| crystal | space group | case | method | remark | result | experiment |
|---|---|---|---|---|---|---|
| Tl3TaS4 | I-43m, no. 217 | - | DFT-HSE06 | - | calculated bandgap 3.3 eV | optical gap = 2.6 eV (optical transmittance edge) |
| KLuW2O8 | C2/c | - | r2SCANh | - | calculated minimum direct band gap 4.92 eV | - |
| D024 TiPd3 | P6_3/mmc, no. 194 | - | DFT-r2SCAN | - | V/N 15 Å³ per atom | TiPd3 (Pm-3m): volume = 13.94 Å³/atom (diffraction) |
| trigonal Cs3Bi2Br9 | - | geometry from r2SCAN plus rVV10 nonlocal correlation | G₀W₀@r2SCAN | - | calculated bandgap 4.1 eV | optical gap = 2.66 eV (powder, diffuse reflectance) |
| CdI2-type GeI2 | P-3m1 | on the r2SCAN+rVV10 structure | mTASK | - | calculated minimum direct band gap 2.95 eV | band gap = 2.59 eV (optical measurement) |
| Cs2Ba3(P2O7)2 | P2_12_12_1, no. 19 | - | r2SCANh | - | formation energy from the elements -2.9 eV atom⁻¹ | - |
| hcp Y | - | - | PBE+D3 | - | isotropic shear modulus 27.1 GPa; isotropic modulus of elasticity E 67.0 GPa; Poisson's ratio of a randomly oriented polycrystal 0.236; C11 77.6 GPa; C12 24.4 GPa; C13 22.8 GPa | shear modulus = 25.8 GPa (hcp), Young's modulus = 66.3 GPa (hcp, production-grade metal), Poisson's ratio = 0.244 (single crystal, Hill average of measured single-crystal constants), C11 = 77.9 GPa, C12 = 28.5 GPa (hcp, single crystal, 350 K), C13 = 20 GPa |
| rhombohedral Bi | R-3m | - | vdW-DF2 | - | sound velocity, longitudinal 2.03 km s⁻¹; transverse sound speed c_T 1.08 km s⁻¹; Debye temp. 96.6 K | longitudinal speed of sound = 2.18 km/s (polycrystal, 293 K), transverse speed of sound = 1.1 km/s (polycrystal, 293 K), Debye temperature = 119 K (low-temperature value) |
| hauerite (MnS2) | - | - | RPBE | - | bulk elastic modulus 49 GPa | bulk modulus = 76 GPa (hauerite, powder, isothermal, static compression) |
| herzenbergite (SnS) | - | - | PBE0 | of the electrons alone, at long wavelengths | refractive index (RI) 3.25; birefringence 0.217 | SnS (Pnma): refractive index = 3.6 (single crystal, doped, infrared reflectivity) |
| BiCu3O2(SeO3)2Cl | Pmmn | - | BLYP | in its own antiferromagnetic order | magnetic moment 0.0 μB/atom | - |
| Cs2KMnF6 | Fm-3m | - | revTPSS | - | magnetic moment 0.4 μB/atom | - |